Computed values

[optB88-vdW] hafnium ditelluride (P-3m1, trigonal): average volume per atom = 32 Å³ per atom
[PET-OMat-S (machine-learned potential)] Ga3NAs2 (I-4m2, tetragonal): average volume per atom = 19 Å³ per atom
[GGA-PBE] galena (lead sulfide) (Fm-3m, cubic): average volume per atom = 27 Å³ per atom [measured: volume = 25.98 Å³/atom (200 K, diffraction)]
[PET-MAD-S 1.6 (machine-learned potential)] Si2CGe (R3m, rhombohedral): average volume per atom = 15 Å³ per atom
[r²SCAN] Hf3CoPd2Ge3 (Amm2, orthorhombic): average volume per atom = 16 Å³ per atom
[r²SCAN+D3(BJ)] Hg8SeSTe6 (Amm2, orthorhombic): average volume per atom = 33 Å³ per atom
[r²SCAN+rVV10] MgCdZn8Se10 (Pm, monoclinic): average volume per atom = 23 Å³ per atom
[GGA-PBE] magnesium sulfide (P63mc, hexagonal): average volume per atom = 23 Å³ per atom [measured: MgS (Fm-3m): volume = 17.61 Å³/atom (diffraction)]
[r²SCAN] alpha-cristobalite-like carbon dioxide (P41212, tetragonal): average volume per atom = 7 Å³ per atom [measured: CO2 (Pa-3): volume = 14.82 Å³/atom (150 K, diffraction)]
[GGA-PBEsol] PdNi2 (Immm, orthorhombic): average volume per atom = 12 Å³ per atom
[DFT-LDA] HfTiN2 (C2/m, monoclinic): average volume per atom = 10 Å³ per atom
[r²SCAN] RuIrPtNiAl4 (Pmmm, orthorhombic): average volume per atom = 13 Å³ per atom
[GGA-PBEsol] dysprosium aluminate (R-3c, rhombohedral): average volume per atom = 10 Å³ per atom
[r²SCAN+D3(BJ)-ATM] LaGe2TaO8 (I-4m2, tetragonal): average volume per atom = 13 Å³ per atom
[CHGNet 0.3.0 (machine-learned potential)] cubic indium nitride: average volume per atom = 16 Å³ per atom [measured: InN (P63mc): volume = 15.39 Å³/atom (diffraction)]
[PET-MAD-S 1.6+D3(BJ) (machine-learned potential)] Be2TeSe (P-4m2, tetragonal): average volume per atom = 19 Å³ per atom